First-principles data

GGA-PBEsol predicts that Sc2GaN3 [Pmmm, No. 47] (remark: without LO-TO splitting) has a highest-frequency Γ mode without LO–TO splitting of 674 cm⁻¹.
DFT-LDA gives Bi2SSeTe [P21/m, No. 11] a lowest Γ-point phonon frequency excluding acoustic modes (imaginary reported as negative) of 42.52 cm⁻¹.
GGA-PBEsol gives Hg2GeSnBi4 [I-4] a volume of 36.1 Å^3/atom.
SCAN+rVV10 gives Mg3N2 [P63/mmc, No. 194] (+2% equibiaxial strain in (0001)) a strain-induced change in total energy of 8.669 meV/atom and an average in-plane stress (tensile positive) of 5.541 GPa.
HISS gives Ta3Mn3Ir3Al2Tl [Imm2, No. 44] a calculated direct band gap of 1.708 eV.
r²SCAN predicts that La3AsP [C2/m] has a ΔEf of -1.41 eV atom⁻¹.
SCAN predicts that ordered Si0.5Ge0.5 [R3, No. 146] (at 7.5 gigapascals) has a N(E) within ~0.2 eV of EF of 0.105 states/eV per atom.
optB88-vdW predicts that Ca3PIBr2 [P4/mmm] has a hole conductivity effective mass (directional harmonic mean) of 0.384 m0.
SCAN+rVV10 gives Sb2SnSe5 [P1, No. 1] ((001) plane strained biaxially by -2.4%, remaining dimensions unchanged) a strain-induced change in total energy of 4.093 meV/atom and an average in-plane stress (tensile positive) of -0.842 GPa.
HSEsol gives Rh2PdAuNi4Ge4 [I4mm, No. 107] a volume of 12.9 Å^3/atom.
HSE predicts that Sr2BiI [R-3m] has an electron band mass of 0.19 m0.
GGA-PBEsol gives Pt3Au2 [R-3m] (+4.5% shear strain between [11-20] and [0001]) a lowest Γ-point phonon frequency excluding acoustic modes (imaginary reported as negative) of 26.86 cm⁻¹.
GGA-PBEsol predicts that In3Sb2 [P-3m1, No. 164] has an electrical resistivity at 300 K of 47.0 μΩ cm.
PET-OMat-S (machine-learned potential) predicts that Nb4ZnAlN2 [P-6m2] (remark: doubtful: it relaxed to a cell whose proportions differ from the given one's by over 8%) has a lowest Γ-point phonon frequency excluding acoustic modes (imaginary reported as negative) of 72.18 cm⁻¹.
r²SCAN+SOC predicts that PtCoO2 [R-3m, No. 166] has a volume of 10.2 Å^3/atom.
HSE gives Sc3GeTe2 [P-3m1] (on the lattice of Y3GeTe2) a N(E) within ~0.2 eV of EF of 0.468 states/eV per atom.
SOGGA gives BeO [P42/mnm] a lowest Γ-point phonon frequency excluding acoustic modes (imaginary reported as negative) of 176.8 cm⁻¹, a mean high-frequency relative permittivity of 3.073, a direction-averaged n(0) of 1.753 and a ne − no of -0.016. In experiments on BeO (P63mc), the electronic permittivity is 2.95 (square of refractive index). In experiments on BeO (bromellite, P63mc), the size of the birefringence is 0.015 (at 589 nm). In experiments on BeO (hexagonal, P63mc), the refractive index is 1.719 (293 K).
r²SCAN predicts that GaAl2N2As [P21, No. 4] has a volume of 13.8 Å^3/atom.
r²SCAN gives YCu3Al2 [Cmmm, No. 65] a volume of 15.7 Å^3/atom.
SevenNet-l3i5 (machine-learned potential) predicts that NbMnPt2 [I4/mmm, No. 139] (remark: not the ground state) has a lowest Γ-point phonon frequency excluding acoustic modes (imaginary reported as negative) of 83.20 cm⁻¹.
r²SCAN predicts that Al5P2As2Sb [R3m, No. 160] has a volume of 23.1 Å^3/atom.
Hartree-Fock predicts that InBr3 [C2/m] has a calculated band gap of 10.70 eV.
HISS gives MgScPtAu [F-43m] (remark: without LO-TO splitting) a highest-frequency Γ mode without LO–TO splitting of 272 cm⁻¹.
GGA-PBEsol predicts that TaZrMn4 [F-43m, No. 216] has a D_calc of 10.24 g cm⁻³, a nearest-neighbor distance averaged over all atoms of 2.551 Å, an a-axis length of 6.832 Å and an average of the 16 shortest interatomic distances from the Ta site of 2.864 Å.
PET-OMat-S (machine-learned potential) predicts that RbKMg2Sb2 [P4mm] has a modulus of rigidity (Hill average) of 13.02 GPa, a VRH-averaged elastic modulus E of 32.16 GPa, a second-order elastic constant C11 of 48.56 GPa, a second-order elastic constant C12 of 7.23 GPa, a second-order elastic constant C13 of 11.74 GPa and a second-order elastic constant C33 of 27.52 GPa.
SG4 gives LaY4Au [P4/mmm, No. 123] a N(E) within ~0.2 eV of EF of 1.488 states/eV per atom.
vdW-DF3-opt2 gives SrMg6In2 [P4/mmm, No. 123] a calculated band gap of 0.00 eV.
GGA-PBEsol gives Pb5Ge2Si3 [R3m] a N(E) within ~0.2 eV of EF of 0.450 states/eV per atom.
PET-OMAD-S (machine-learned potential) predicts that Zr3MoC2N2 [P-6m2] has a ΔEf of -1.22 eV atom⁻¹.
rev-vdW-DF2 predicts that PtPbSe [Pca21, No. 29] has a N(E) within ~0.4 eV of EF of 0.240 states/eV per atom.
r²SCAN predicts that GaN [R3m, No. 160] (at 7.5 gigapascals) has a volume of 11.0 Å^3/atom. When GaN (P63mc) at ambient pressure is measured, the volume is 11.52 Å³/atom (diffraction).
HSE gives TiAu2 [I4/mmm, No. 139] (remark: doubtful) a volume of 17.0 Å^3/atom. In experiments on TiAu2 (I4/mmm), the volume is 16.74 Å³/atom (diffraction).